First-principles data

At the PET-OMAD-S+D3(BJ) (machine-learned potential) level, ordered W<sub>0.5</sub>Mo<sub>0.5</sub>S<sub>2</sub> (P-6m2, no. 187) (biaxial ε<sub>∥</sub> = -3%, (0001) plane) shows an energy relative to the unstrained cell of 30.69 meV/atom and a mean in-plane stress, positive in tension of -10.50 GPa.
At the DFT (r2SCAN) level, L10 NiFe (+1% biaxial strain in (001), no Poisson relaxation) shows a density of states within about 0.2 eV of the Fermi level of 0.621 states/eV per atom, a mean Fermi velocity of 5.143 10⁵ m/s, a spin polarisation near the Fermi level of -57.88 %, a largest spin moment on one atom of 2.937 μB, an energy relative to the unstrained cell of 2.558 meV/atom and a mean in-plane stress, positive in tension of 4.215 GPa. When unstrained Fe0.5Ni0.5 (alloy, Fm-3m) is measured, the ordered moment is 2.54 μB (single crystal, for Fe, 300 K, disordered, neutron scattering).
According to SCAN, PbSrNb<sub>2</sub>O<sub>6</sub> (P4/mmm, no. 123) has a density of states within about 0.2 eV of the Fermi level of 0.320 states/eV per atom.
According to PBE+U, Sr2YV3O9 (P1) has a volume of 12.2 Å³ per atom.
At the DFT (r2SCAN) level, macedonite (PbTiO<sub>3</sub>) shows a lowest optical phonon at the zone centre (negative if imaginary) of 98.83 cm⁻¹, a mean electronic relative permittivity of 5.938, a long-wavelength refractive index (mean over directions) of 2.437 and a birefringence (extraordinary less ordinary index) of -0.064. Experimentally, it has an electronic permittivity of 6.25 and a refractive index of 2.6977 (at 589 nm).
According to DFT (PBEsol), B2 AlNi (Pm-3m) has a volume of 11.7 Å³ per atom. Experiment gives AlNi (Pm-3m) a volume of 11.96 Å³/atom (diffraction).
According to AM05, Ni<sub>3</sub>Ir (Pmm2, no. 25) has a net moment of 0.50 μB per atom.
According to optB88-vdW, WC-type NbN (remark: doubtful: it includes the strain energy of another functional's geometry) has an energy of formation of -1.34 eV per atom. As measured, NbN (ε, hexagonal, P63/mmc) has a formation enthalpy of -234 kJ/mol.
At the PW91 level, GeSSe (P3m1, no. 156) (remark: doubtful: it includes the strain energy of another functional's geometry) shows an energy of formation of -0.14 eV per atom.
According to PET-OMAD-S (machine-learned potential), Cu<sub>6</sub>InAuS<sub>4</sub> (R-3, no. 148) (biaxial ε<sub>∥</sub> = -1%, (10-10) plane) (remark: doubtful: the cells may differ in a second way, such as a distortion that only some of them made, so their differences needn't come from the stated change) has an energy relative to the unstrained cell of -0.271 meV/atom and a mean in-plane stress, positive in tension of -0.256 GPa.
At the PET-OMat-S (machine-learned potential) level, Cr<sub>5</sub>NiTe<sub>6</sub> (P-3m1, no. 164) shows an elastic constant C44 of 28.96 GPa, a Poisson's ratio (Hill average) of 0.289, a longitudinal speed of sound in a polycrystal of 3.472 km/s, a transverse speed of sound in a polycrystal of 1.891 km/s and an elastic Debye temperature of 223.4 K.
At the PET-OMAD-S (machine-learned potential) level, Hf5ZrN6 (C2/m) shows a bulk modulus of 261 GPa.
According to DFT (PBEsol), AuCu3-type LaPb<sub>3</sub> has a volume of 29.6 Å³ per atom. Measurements on it find a volume of 29.52 Å³/atom (diffraction).
At the MACE-MPA-0 (machine-learned potential) level, Sn<sub>3</sub>SSe<sub>2</sub> (P-3m1, no. 164) (remark: without LO-TO splitting) shows a top optical phonon of 201 cm⁻¹.
At the RPBE+SOC level, ordered CoGe<sub>0.5</sub>Si<sub>0.5</sub> (P2<sub>1</sub>, no. 4) (uniaxial [001] strain of -1.5%) shows a density of states within about 0.4 eV of the Fermi level of 0.438 states/eV per atom.
According to MS2, NiAs-type FeS (same cell size and shape as FeSe) has a net moment of 1.78 μB per atom.